Simulation summary

Q: What does DFT (LDA) give for ordered Ga<sub>0.25</sub>Al<sub>0.75</sub>Sb in I-42m, tetragonal?
A: The average volume per atom is 29 Å^3/atom.

Task: estimate the DFT-r2SCAN result for Ru<sub>5</sub>Pt<sub>3</sub> in P-6m2, hexagonal (+2.4% biaxial strain parallel to (0001)).
Answer: DOS near E<sub>F</sub> (about ±0.2 eV) 1.140 states/eV per atom and mean biaxial stress (tension positive) 11.42 GPa

Q: What does DFT-PBE give for zincblende copper(II) oxide?
A: The average volume per atom is 12 Å^3/atom.
In experiments on CuO (C2/c), the volume is 10.13 Å³/atom (diffraction).

Q: What does PET-OMat-S (machine-learned potential) give for ordered Na<sub>3</sub>CrO<sub>4</sub>Br<sub>0.5</sub>Cl<sub>0.5</sub> in P4mm, tetragonal?
A: The elastic stiffness c44 is 13.35 GPa, the Voigt-Reuss-Hill Poisson ratio ν<sub>VRH</sub> is 0.264, the speed of sound (longitudinal, polycrystalline) is 4.543 km s⁻¹, the transverse sound velocity v<sub>t</sub> of the polycrystalline aggregate is 2.574 km s⁻¹ and the elastic-constant Debye temperature T<sub>D</sub> is 332.2 K.